Computed values

crystal; symmetry; system; functional; remark; computed band gap [eV]; measured
Sr2HfRuO6; C2/m, monoclinic; -; vdW-DF-cx; -; 0.00; -
t-selenium; -; +0.8% uniaxial strain along [11-20]; WC; -; 0.43; unstrained Se (P3121): band gap 1.8 eV (298 K)
Ge2CO6; C2, monoclinic; +1.5% shear strain between [010] and [100]; WC; -; 3.60; -
Cd2Zn2Se3Te; Pm, monoclinic; -; HSE; -; 1.77; -
Pt2Pd2GeSi3; Pm, monoclinic; -1.6% biaxial strain in the (001) plane; rev-vdW-DF2; -; 0.00; -
Cs2HgI4; P21; -; HSE06@PBE; -; 2.95; -
Y2ScAlO6; Fm-3m; at 20 GPa; PBE+U; -; 2.70; -
Mg7ZnO8; P2/m; -3% biaxial strain in the (010) plane; revPBE+D3(BJ); -; 3.94; -
ferroelectric LN; -; started as Cc; GGA-PBEsol; -; 3.47; band gap 4.0 eV (approximate)
Cs3TaO8; I-42m, tetragonal; +3% biaxial strain in the (110) plane, other dimensions held; LDA; -; 3.28; -
wurtzite indium(III) phosphide; P6_3mc, hexagonal; -2% biaxial strain in the (0001) plane; WC; -; 0.57; InP (P63mc): band gap 1.42 eV (nanostructure, 300 K, photoluminescence)
Co3Ni2Si10; Immm; -2% biaxial strain in the (100) plane; GGA-PBE; -; 0.00; -
Sr2CuO2Br2; I4/mmm; +1.5% uniaxial strain along [001]; rev-vdW-DF2+U; -; 0.00; -
MgCdZnO3; Cm; -3% biaxial strain in the (001) plane; GGA-PBE; -; 0.74; -
InGaSeTe; P-6m2; +3.6% uniaxial strain along [11-20]; HSEsol; doubtful: the step to a band edge, which was taken from another method's bands, may not hold here; 0.00; -
HfZrSeSTe2; -; sheet; r²SCAN; -; 0.00; -
WMoS4; P-6m2, hexagonal; at 2 GPa; GW (G0W0 from PBE); -; 1.13; WMoS4 (alloy, P63/mmc) at ambient pressure: band gap 1.4 eV (photoluminescence at ambient conditions)
BeCd2HgS4; Pmm2, orthorhombic; -; GGA-PBEsol; -; 0.89; -
InGa2AlSb4; R3m, rhombohedral; +2% biaxial strain in the (11-20) plane; PBE+D3; -; 0.00; -
zinc-blende SiGe; -; -; GGA-PBEsol; -; 0.47; Si0.5Ge0.5 (alloy, amorphous): optical gap 1.43 eV (film, hydrogenated a-Si,Ge:H, about 50 at.% Ge, magnetron sputtered, Tauc plot)
GeSnO2; P4mm, tetragonal; -; HSE06@PBE; -; 1.34; -
TaNbTe4; P-6m2; +2% biaxial strain in the (0001) plane; rev-vdW-DF2; -; 0.00; -
In2GaAlAs3P; Cm; +2.4% biaxial strain in the (001) plane; PBE0@PBE; -; 1.62; -
MgZn2O3; P3m1, trigonal; -; BLYP; -; 1.40; MgZn2O3 (alloy, P63mc): band gap 3.99 eV (film, optical transmission)